{"compound": "tetragonal Ga5IrHf", "space_group": "#123", "method": "hybrid DFT (HSE06)", "bulk modulus B_0 [GPa]": 124}
{"compound": "trigonal VWS3Te", "space_group": "#156", "method": "DFT-PBEsol", "remark": "doubtful: it includes the strain energy of another functional's geometry", "ΔH_f [eV per atom]": -0.71}
{"compound": "orthorhombic CuNiLaCa", "space_group": "#38", "method": "DFT (r2SCAN)", "N(E) within ~0.2 eV of E_F [states/eV per atom]": 0.726, "average electron speed at the Fermi level [10⁵ m/s]": 3.524}
{"compound": "monoclinic Pb2La2SO3Cl2", "space_group": "#6", "method": "hybrid DFT (HSE06)", "volume per atom [Å3/atom]": 24.3}
{"compound": "orthorhombic Sn2Al2Se3S", "space_group": "#42", "system": "under uniaxial strain of -3% in the [010] direction", "method": "hybrid DFT (HSE06)", "N(E) within ~0.2 eV of E_F [states/eV per atom]": 0.218, "E_strain [meV/atom]": 1.893, "tension-positive uniaxial stress [GPa]": -0.907}
{"compound": "tetragonal Cd5S3Se2", "space_group": "#119", "system": "under uniaxial strain of -2% in the [001] direction", "method": "DFT (r2SCAN)", "volume per atom [Å3/atom]": 26.6}
{"compound": "orthorhombic Sc4As3S", "space_group": "#65", "system": "(001) biaxial strain, ε = +2%", "method": "PET-MAD-S 1.6 (machine-learned potential)", "remark": "without LO-TO splitting", "highest-frequency Γ mode without LO–TO splitting [1/cm]": 251}
{"compound": "Mg2Sn4S5Se", "space_group": "Pmm2", "method": "vdW-DF", "effective mass of electrons [m₀]": 0.28}
{"compound": "Zr3Ru2NiGa3", "space_group": "P-62m", "method": "DFT (r2SCAN)", "ΔH_f [eV per atom]": -0.67}
{"compound": "tetragonal ZnAgNaSiTe4", "space_group": "#82", "method": "AK13", "effective mass of electrons [m₀]": 0.31}
{"compound": "zinc-blende MgTe", "system": "(001) biaxial strain, ε = +0.8%", "method": "DFT (r2SCAN)", "volume per atom [Å3/atom]": 33.9, "experiment": "unstrained MgTe (P63mc): volume 32.42 Å³/atom (diffraction)"}
{"compound": "Li4Ta3NbO12", "space_group": "Im-3m", "method": "DFT-PBEsol", "bulk modulus B_0 [GPa]": 205}